## ordered Sn0.25Ge0.75 (Cm)
DFT (PBE) results
electronic DOS in a window of about ±0.4 eV centered on the Fermi energy: 0.099 states/eV per atom

## In2Ga4SeS5 (Cm), 2D sheet, layer number N = 1
r²SCAN+D3(BJ) results
remark: doubtful
ionization energy: 6.3 eV

## Hf2CuAl3 (R-3m), Zn_Al, 1 in every 12 substituted
DFT (PBE) results
electronic DOS in a window of about ±0.4 eV centered on the Fermi energy: 0.719 states/eV per atom

## Cu3AlIn2O6 (C2/m)
DFT (PBEsol) results
closest atom–atom distance: 1.828 Å

## Mg2Zn5CdO8 (Pm)
r2SCAN meta-GGA results
hole effective mass (harmonic mean over directions): 0.712 m₀
E_mix (ref. MgZn3O4 and MgCd3O4, both Pm): 14.25 meV/atom

## ordered Cd0.2Zn0.8S0.2Se0.8 (Cm), Sb_Zn (site 1 of 4), 1 in every 12 substituted
DFT-LDA results
remark: doubtful: it includes the strain energy of another functional's geometry
substitution energy E_sub: 2.4 eV

## CuSb4AlTe8 (C2/m), 2D sheet, layer number N = 1
rev-vdW-DF2 results
mean nearest-neighbour (NN) spacing: 2.880 Å
out-of-plane distance between the outermost atoms: 10.72 Å
unit-cell edge length a: 4.224 Å
unit-cell parameter b: 7.262 Å

## Ba2ZrTiO6 (P4mm)
r2SCAN meta-GGA results
formation energy from the elements: -3.5 eV per atom

## rutile GeO2 (P42/mnm)
DFT (PBEsol) results
volume per atom: 9 A^3/atom
experimental value: volume = 9.22 Å³/atom (diffraction)

## Li16BC15 (Fmm2)
r2SCAN meta-GGA results
unit-cell edge length a: 10.75 Å
unit-cell parameter b: 14.46 Å
c lattice constant: 9.675 Å

## ordered Zr0.5Hf0.5Br2.5Cl0.5 (Cm)
rVV10 results
remark: doubtful: it includes the strain energy of another functional's geometry
formation energy from the elements: -1.7 eV per atom

## Ge2SiN4 (Cc), neutral N_i, 28 atoms/cell
mBJ results
net spin magnetisation per cell: 1 μ_B
largest local spin magnetic moment μ_spin: 0.428 μ_B

## CoPtAgAl (F-43m)
DFT (PBEsol) results
mean Fermi speed: 3.228 10⁵ m/s
DOS spin polarization near EF: -45.10 %

## alpha-Zr (P63/mmc), neutral C interstitial, 36-atom cell
DFT (PBEsol) results
electronic DOS in a window of about ±0.4 eV centered on the Fermi energy: 1.032 states/eV per atom

## TiSnS4 (P-3m1), N_S (next to 3 Ti), -0.8% biaxial strain in the (0001) plane, 1/16 doping
r2SCAN meta-GGA results
calculated maximum gap around the Fermi energy: 0.521 eV
calculated energy gap between occupied and unoccupied states: 0.000 eV

## ordered Rb0.5K0.5AlF4 (Cmmm), neutral Vac_F (site 1 of 3), 24 atoms/cell
DFT (PBEsol) results
calculated maximum gap around the Fermi energy: 4.949 eV
calculated energy gap between occupied and unoccupied states: 0.786 eV

## 1T-NbS2, 2D sheet, 5-layer slab
PBE+D3(BJ) results
calculated band gap Eg: 0.0 eV
experimental value: bulk NbS2 (P63/mmc): band gap = 0 eV (a metal, no gap)

## Hf2ZrC3 (P-3m1), (10-10) surface, 5.7 Å film
r2SCAN meta-GGA results
remark: doubtful: it includes the strain energy of another functional's geometry
surface formation energy: 4.1 J/m^2

## MgZnO2 (C2/m), (010) surface, 4.5 Å film
RPBE results
CBM depth below vacuum: 3.5 eV

## ThTi2O6 (C2/c), Mn substituting for Ti, 1 in 8
DFT (PBEsol) results
net spin magnetisation per cell: 3 μ_B
largest local spin magnetic moment μ_spin: 2.331 μ_B

## Ge2SSe (P21/m), sheet, 2 layers
DFT (PBE) results
CBM depth below vacuum: 3.5 eV

## YTeCl (P63mc)
HSE06@PBE results
calculated minimum direct energy gap: 3.103 eV

## rock-salt TiC(001) surface, 4.3 Å slab
PW91 results
remark: doubtful: it includes the strain energy of another functional's geometry
surface formation energy: 1.7 J/m^2
experimental value: TiC (Fm-3m): mean surface energy = 1.19 J/m² (face)

## ordered Hf0.25Zr0.25Ti0.5O2 (Cm), neutral Vac_O (site 2 of 8), pure-element reservoirs, 36-atom supercell
DFT (PBE) results
remark: doubtful: it includes the strain energy of another functional's geometry
formation enthalpy: 5.5 eV